DFT results

La₂GeBr₂ in P3̄m1 / rev-vdW-DF2 / average volume per atom 33.1 Å^3/atom
Ta₂Se₃ in P2₁/m, under biaxial strain of -1.5% in the (100) plane / DFT-HSE06 / average volume per atom 19.6 Å^3/atom
Cd₂Zn₂TeS₃ in Cm / DFT-r2SCAN / average volume per atom 24.5 Å^3/atom
Ta3W13 in Amm2 / EAM (force field) / average volume per atom 16.2 Å^3/atom
InAlTe2 in Cm / DFT-HSE06 / average volume per atom 32.6 Å^3/atom
Co₄Ga₃Pb in P4/mmm / DFT-PBEsol / average volume per atom 12.9 Å^3/atom
HfSn₂TiS₈ in C2/m / DFT-r2SCAN / average volume per atom 22.7 Å^3/atom
Pb₄SeSTe₂ in I4̄ / SevenNet-l3i5 (machine-learned potential) / average volume per atom 44.0 Å^3/atom
Zn2InP2 in I4/mmm / DFT-r2SCAN / average volume per atom 19.7 Å^3/atom
Zn₆STe₅ in P3m1, under biaxial strain of -1.5% in the (101̄0) plane / Stillinger-Weber (force field) / average volume per atom 26.4 Å^3/atom
Mg₂SnSiN₄ in I4̄, under uniaxial strain of -1% in the [001] direction / DFT-PBEsol / average volume per atom 12.2 Å^3/atom
bcc molybdenum / spline MEAM (force field) / average volume per atom 15.9 Å^3/atom; vs experiment: volume = 15.57 Å³/atom (diffraction)
MoIr₂Co in Ama2, under uniaxial strain of +2% in the [100] direction / DFT-PBEsol / average volume per atom 13.5 Å^3/atom
Sr₂RhCdN in P4/mmm / WC / average volume per atom 21.8 Å^3/atom
PbZrN₂ in R3̄m / HISS / average volume per atom 14.5 Å^3/atom
Ti₃V₂N₄ in C2/m, 4 GPa / BLYP / average volume per atom 10.4 Å^3/atom
In3BiTe2 in I4/mmm / DFT-r2SCAN / average volume per atom 30.4 Å^3/atom
TaIrO₄ in Pmn2₁ / DFT-r2SCAN / average volume per atom 11.4 Å^3/atom
BaSiS₃ in C2/m / PET-OMat-S (machine-learned potential) / average volume per atom 26.3 Å^3/atom
CaAg₂Se₄ in I4₁/a, 3 GPa / DFT-r2SCAN / average volume per atom 23.1 Å^3/atom
Sc2PAs in P63/mmc / DFT-r2SCAN / average volume per atom 19.9 Å^3/atom
Al₄NAs₃ in Amm2, 6 GPa / PET-MAD-S 1.6 (machine-learned potential) / average volume per atom 18.0 Å^3/atom
TiSiO4 in F-43m / DFT-PBEsol / average volume per atom 20.5 Å^3/atom
Sn₃Pb₃S₂Te₄ in Pm / MACE-MPA-0 (machine-learned potential) / average volume per atom 31.9 Å^3/atom
Cd₅BeS₃Te₃ in Cm, under biaxial strain of -2.4% in the (001) plane / SevenNet-l3i5+D3(BJ) (machine-learned potential) / average volume per atom 26.8 Å^3/atom
AgAlGeSe4 in I-4 / DFT-r2SCAN / average volume per atom 25.4 Å^3/atom
InGaAl₄N₂P₄ in Cm / PET-OMAD-S (machine-learned potential) / average volume per atom 17.4 Å^3/atom
MgAg₂SiTeSe₃ in Cc / PET-OMAD-S (machine-learned potential) / average volume per atom 26.3 Å^3/atom
MgCu4P2 in R-3m, +2% uniaxial strain along [11-20] / SevenNet-0 (machine-learned potential) / average volume per atom 13.8 Å^3/atom
cubic vacancy-ordered double perovskite rubidium hexaiodotellurate(IV) / SCAN / average volume per atom 44.6 Å^3/atom
Zr₄Fe₇Ge₆ in Im3̄m, under biaxial strain of +4.5% in the (001) plane / DFT-PBEsol (remark: doubtful) / average volume per atom 14.9 Å^3/atom
Sr₄GaSi₃ in Pmm2 / DFT-r2SCAN / average volume per atom 28.6 Å^3/atom